{"compound": "orthorhombic ThFe2Al10", "space_group": "Cmcm", "method": "r2SCAN", "highest magnetic moment on any atom [μB]": 1.03, "μ_0M [T]": 0.00, "spin polarization ratio at the Fermi energy (absolute value) [%]": 0.00, "energy change from FM to the most stable non-FM ordering [meV per magnetic atom]": -10}
{"compound": "monoclinic potassium cyanamide", "space_group": "C2/m", "system": "(010) facet", "method": "r2SCAN+rVV10", "E_surf [J m-2]": 0.34}
{"compound": "tetragonal Cd5Te4Se", "space_group": "I-4", "method": "r2SCAN+rVV10, without spin-orbit coupling, over all directions", "electron band mass [m_e]": 0.10}
{"compound": "tetragonal zinc cyanamide", "space_group": "I-42d", "method": "HSE06", "mean atomic volume [Å^3/atom]": 13.4, "experiment": "volume = 13.16 Å³/atom (293 K, diffraction)"}
{"compound": "AgCd2AlS4", "space_group": "I-4", "method": "HSE06", "calculated minimum direct band gap [eV]": 2.38}
{"compound": "Pb3O4", "space_group": "Pbam", "method": "HSE06", "calculated band gap E_g [eV]": 2.05, "experiment": "Pb3O4 (P42/mbc): band gap = 2.1 eV (powder, optical)"}
{"compound": "cubic Sc3MgAu4", "space_group": "Im-3m", "method": "r2SCAN+rVV10", "mean atomic volume [Å^3/atom]": 18.7}
{"compound": "pyrochlore Tl2Mn2O7", "method": "r2SCAN, for the best-conducting or the mean polarisation", "photon energy for an interband contribution of 1 to the imaginary permittivity (light polarized along the best-conducting direction or polarization-averaged) [eV]": 2.07}
{"compound": "Mg5NiPt6", "space_group": "Immm", "method": "r2SCAN", "remark": "the magnetic order is undecided", "magnetic moment [μB per atom]": 0.00}
{"compound": "PbY2Te4", "space_group": "P2/m", "method": "r2SCAN+rVV10", "density [g/cm³]": 6.02, "energy above the lowest-energy combination of other phases [meV atom⁻¹]": 35, "cohesive energy per atom [eV/atom]": 4.42}
{"compound": "Ag2Al2Se3S", "space_group": "C2", "method": "HSE06", "magnetic moment [μB per atom]": 0.00}
{"compound": "cubic Y4Sb3", "space_group": "I-43d", "system": "(321) facet", "method": "r2SCAN+rVV10", "E_surf [J m-2]": 1.14}
{"compound": "monoclinic CuIn2AsS2", "space_group": "Cm", "method": "HSE06", "calculated minimum direct band gap [eV]": 0.84}
{"compound": "rhombohedral Sc3TaZn3", "space_group": "R3m", "method": "r2SCAN", "remark": "the magnetic order is undecided", "magnetic moment [μB per atom]": 0.10}
{"compound": "CaBi2Se4", "space_group": "R-3m", "method": "HSE06+D3", "heat of formation [eV/atom]": -0.95}
{"compound": "ScV15O24", "space_group": "P1", "method": "r2SCAN+U", "heat of formation [eV/atom]": -2.60}
{"compound": "zinc-blende cadmium selenide", "space_group": "F-43m", "method": "phonons at Γ and the response to a field (r2SCAN+rVV10)", "AMSET input static dielectric constant ε_0": 9.9, "ħω_po [meV]": 26}
{"compound": "trigonal MgZr2Rh3", "space_group": "P-3m1", "method": "r2SCAN", "mean atomic volume [Å^3/atom]": 16.8}
{"compound": "cubic Nb6PdGa", "space_group": "Pm-3", "method": "r2SCAN", "heat of formation [eV/atom]": -0.20}
{"compound": "monoclinic Mg3VO4", "space_group": "P2/c", "method": "r2SCAN+U", "shear elastic modulus [GPa]": 127, "E [GPa]": 306}
{"compound": "cubic Y3AlN", "space_group": "Pm-3m", "method": "r2SCAN", "heat of formation [eV/atom]": -1.06}
{"compound": "rhombohedral ZnGaAsS", "space_group": "R3m", "method": "HSE06", "calculated minimum direct band gap [eV]": 1.84, "density [g/cm³]": 4.66, "energy above the lowest-energy combination of other phases [meV atom⁻¹]": 39}
{"compound": "tetragonal GaTiTaO6", "space_group": "P42nm", "method": "r2SCANh", "remark": "without LO-TO splitting", "highest phonon wavenumber at q = 0 (without LO–TO splitting) [1/cm]": 865}
{"compound": "monoclinic Ba3LaO4", "space_group": "C2/m", "method": "r2SCAN", "pressure coefficient of the highest zone-center phonon frequency [cm⁻¹ per GPa]": 5.66, "mode Grüneisen parameter γ_i for the highest zone-centre optical mode": 1.31, "pressure coefficient of the highest-frequency Raman mode [cm⁻¹ per GPa]": 5.66, "minimum Grüneisen parameter of zone-center modes above 50 cm⁻¹": 1.21, "bulk modulus under hydrostatic pressure [GPa]": 83, "highest zone-centre vibrational wavenumber excluding the longitudinal-optical (LO) shift [1/cm]": 362}